Lattice constant a: theory against experiment

### pyrochlore Dy2V2O7
| source | value | notes |
|---|---|---|
| expt. | 10.039 Å | X-ray diffraction |
| PBE+U | 10.11 Å | calculated |

### K4CdCl6 (R-3c)
| source | value | notes |
|---|---|---|
| expt. | 12.105 Å | K4CdCl6 type |
| expt. | 11.87 Å | diffraction |
| expt. | 12.092 Å | diffraction |
| r2SCAN | 12.11 Å | calculated |
| HSE06 | 12.24 Å | calculated |
| PBEsol | 11.98 Å | calculated |

### Pb (Fm-3m)
| source | value | notes |
|---|---|---|
| expt. | 4.93 Å | fcc, 298 K |
| expt. | 4.95 Å | cF4, 298 K |
| expt. | 4.95 Å | diffraction |
| AM05 | 4.945 Å | calculated |
| PBE0 | 4.979 Å | calculated |
| HSE06+D3 | 4.861 Å | calculated |
| r2SCAN | 4.995 Å | calculated |
| r2SCAN+D3 | 4.959 Å | calculated |

### bcc Co
| source | value | notes |
|---|---|---|
| expt. | 2.827 Å | bcc |
| expt. | 2.82 Å | bcc |
| PBE | 2.807 Å | calculated |
| PBEsol | 2.765 Å | calculated |
| r2SCAN | 2.801 Å | calculated |
| LDA | 2.731 Å | calculated |